Computed values

Task: estimate the LDA result for Pb4SSe2Te (Pm) (remark: doubtful: the gap is so narrow that the bands may be crossed or inverted).
Answer: calculated min. direct gap 0.054 eV

Task: estimate the GLLB-SC result for rhombohedral ordered ZnSn0.5Ge0.5O3 (R3, #146).
Answer: calculated min. direct gap 3.923 eV

Task: estimate the PBE+D3(BJ) result for orthorhombic ordered AgCl0.5Br0.5 (Imma, #74).
Answer: calculated min. direct gap 0.669 eV

Q: What does WC give for HfO2 (P42/nmc) (-1% biaxial strain in the (001) plane)?
A: The calculated min. direct gap is 4.586 eV.
When unstrained HfO2 (monoclinic, P21/c) is measured, the smallest direct gap is 5.61 eV (powder, 300 K, diffuse reflectance).